GGA-PBEsol run on beta-zinc pyrovanadate, +1% (010) biaxial strain finished: volume = 12 Å³/atom; vs lab value: unstrained Zn2V2O7 (C2/m): volume 12.71 Å³/atom (diffraction)
optB88-vdW run on orthorhombic Mg2Zn3O5 (Imm2) finished: volume = 12 Å³/atom
PET-OMat-S (machine-learned potential) run on Mg2PbSn2S5 (I4/mmm), +2% biaxial strain in the (001) plane finished: volume = 24 Å³/atom
DFT-LDA run on FeSe (Cmme), at 1 GPa finished: volume = 17 Å³/atom; vs lab value: FeSe (P4/nmm) at ambient pressure: volume 19.68 Å³/atom (293 K, diffraction)
vdW-DF-C09 run on orthorhombic Sn2ZrTiO6 (Pmm2) finished: volume = 13 Å³/atom
DFT-LDA run on Ge3Si (P-4m2) finished: volume = 21 Å³/atom
r2SCAN+rVV10 run on monoclinic Pb4S2SeTe (Pm), +0.75% (100) biaxial strain finished: volume = 29 Å³/atom
PET-OMAD-S (machine-learned potential) run on CoCuSi2 (Pmc21), +0.75% biaxial strain in the (001) plane finished: volume = 12 Å³/atom
DFT-LDA run on tetragonal cadmium chloride (P-4m2) (remark: doubtful: it relaxed to a cell whose proportions differ from the given one's by over 8%) finished: volume = 24 Å³/atom; vs lab value: CdCl2 (R-3m): volume 24.94 Å³/atom (diffraction)
PET-OMat-S (machine-learned potential) run on triclinic TiSi2GeO8 (P-1), external pressure of 12 GPa finished: volume = 9 Å³/atom
GGA-PBE run on orthorhombic Ta2Se5 (Cmmm) finished: volume = 29 Å³/atom
Tersoff (force field) run on B4 zinc oxide, +0.75% uniaxial deformation along [11-20] finished: volume = 12 Å³/atom; vs lab value: unstrained ZnO (P63mc): volume 11.90 Å³/atom (298 K, diffraction)
PET-OMat-S (machine-learned potential) run on FeCoB2 (Pmn21), -0.75% biaxial strain in the (001) plane finished: volume = 8 Å³/atom
r2SCAN+rVV10 run on tetragonal nickel (I4/mmm) finished: volume = 11 Å³/atom; vs lab value: Ni (Fm-3m): volume 10.94 Å³/atom (diffraction)
GGA-PBEsol run on tetragonal LiAgIn2S4 (I-4) finished: volume = 23 Å³/atom
DFT-LDA run on cubic iron telluride (Fm-3m) (remark: not the ground state) finished: volume = 19 Å³/atom; vs lab value: FeTe (P63/mmc): volume 17.67 Å³/atom (diffraction)
PBE+D3(BJ) run on B1 gallium arsenide finished: volume = 19 Å³/atom; vs lab value: GaAs (F-43m): volume 22.59 Å³/atom (diffraction)
DFT-LDA run on trigonal Cd6S3SeTe2 (P3m1) finished: volume = 27 Å³/atom
r²SCAN run on cubic PtCuAl (F-43m) finished: volume = 16 Å³/atom
GGA-PBE run on rhombohedral MgZn3HfO6 (R3m) finished: volume = 12 Å³/atom
GGA-PBEsol run on GaAlAs2 (Cm) finished: volume = 23 Å³/atom
PET-MAD-S 1.6 (machine-learned potential) run on orthorhombic lanthanum gallate (Imma), -0.8% (010) biaxial strain finished: volume = 12 Å³/atom; vs lab value: unstrained LaGaO3 (Pnma): volume 11.74 Å³/atom (diffraction)
GGA-PBEsol run on monoclinic zinc pyroarsenate (C2/m) finished: volume = 12 Å³/atom; vs lab value: Zn2As2O7 (C2/c): volume 12.13 Å³/atom (240 K, diffraction)
GGA-PBE run on rhombohedral In5As2Sb3 (R3m) finished: volume = 34 Å³/atom